Computed values

Sr₃N₂ (Ia3̄, No. 206) by G₀W₀@r2SCAN -> min. E_g^dir (G0W0, r2SCAN start) 1.23 eV, lowest direct bandgap relative to the fundamental bandgap (one-shot GW from r2SCAN) 0.00 eV
Y2Cl3 (C2/m), start: r²SCAN by G₀W₀@r2SCAN -> min. E_g^dir (G0W0, r2SCAN start) 1.65 eV, lowest direct bandgap relative to the fundamental bandgap (one-shot GW from r2SCAN) 0.15 eV [experiment: optical gap = 1.14 eV (at room temperature, from optical reflectance, on a pressed powder)]
Hg₂Cd₂ZnTe₅ (I4̄m2, No. 119) by G₀W₀@r2SCAN -> min. E_g^dir (G0W0, r2SCAN start) 0.89 eV, lowest direct bandgap relative to the fundamental bandgap (one-shot GW from r2SCAN) 0.00 eV
zircon-type LuVO₄ (I4₁/amd, No. 141) by G₀W₀@r2SCAN -> min. E_g^dir (G0W0, r2SCAN start) 5.14 eV, lowest direct bandgap relative to the fundamental bandgap (one-shot GW from r2SCAN) 0.02 eV [experiment: band gap = 3.79 eV (normal-incidence reflectance maximum)]
Ag4TeSe2 (P1) by G₀W₀@r2SCAN -> min. E_g^dir (G0W0, r2SCAN start) 1.02 eV, lowest direct bandgap relative to the fundamental bandgap (one-shot GW from r2SCAN) 0.14 eV
Na2AuBi (Cmcm), start: r²SCAN by G₀W₀@r2SCAN -> min. E_g^dir (G0W0, r2SCAN start) 0.85 eV, lowest direct bandgap relative to the fundamental bandgap (one-shot GW from r2SCAN) 0.03 eV
Sc₂Se₂S (C2/m, No. 12), start: r²SCAN by G₀W₀@r2SCAN -> min. E_g^dir (G0W0, r2SCAN start) 2.79 eV, lowest direct bandgap relative to the fundamental bandgap (one-shot GW from r2SCAN) 0.82 eV
Be₃N₂ (Ia3̄, No. 206) by G₀W₀@r2SCAN -> min. E_g^dir (G0W0, r2SCAN start) 5.41 eV, lowest direct bandgap relative to the fundamental bandgap (one-shot GW from r2SCAN) 0.00 eV [experiment: Be3N2 (Ia-3): band gap = 3.8 eV (film, ellipsometry)]
OsGa₂ (Fddd, No. 70), start: r²SCAN by G₀W₀@r2SCAN -> min. E_g^dir (G0W0, r2SCAN start) 1.24 eV, lowest direct bandgap relative to the fundamental bandgap (one-shot GW from r2SCAN) 0.23 eV